{"formula": "YRe₄B₄", "sg": "P4₂/n, #86", "xc": "r²SCAN", "E_form [eV atom⁻¹]": -0.42}
{"formula": "KV₄O₅", "sg": "P1, #1", "xc": "r2SCAN+U", "computed VBM–CBM gap [eV]": 0.64}
{"formula": "TbBS₃", "sg": "P6₃/m, #176", "xc": "r²SCAN", "E_form [eV atom⁻¹]": -1.33}
{"formula": "Li₂PbO₂", "sg": "C2/c, #15", "xc": "HSE06", "computed minimum vertical gap between the valence and conduction bands [eV]": 3.23}
{"formula": "antiperovskite Sm₃InN", "xc": "PBE", "cell volume per atom [A^3/atom]": 24.3, "observed": "volume = 23.64 Å³/atom (diffraction)"}
{"formula": "Hg₃Cl₂", "sg": "I4/mmm, #139", "xc": "r2SCAN+rVV10", "E_form [eV atom⁻¹]": -0.49}
{"formula": "Ba₆Mn₂PdTe₃O₁₈", "sg": "P3̄m1, #164", "xc": "r2SCAN+U", "cell volume per atom [A^3/atom]": 14.5}
{"formula": "Rh₂IrSb₃Te₃", "sg": "P2₁, #4", "xc": "r²SCAN", "cell volume per atom [A^3/atom]": 22.6}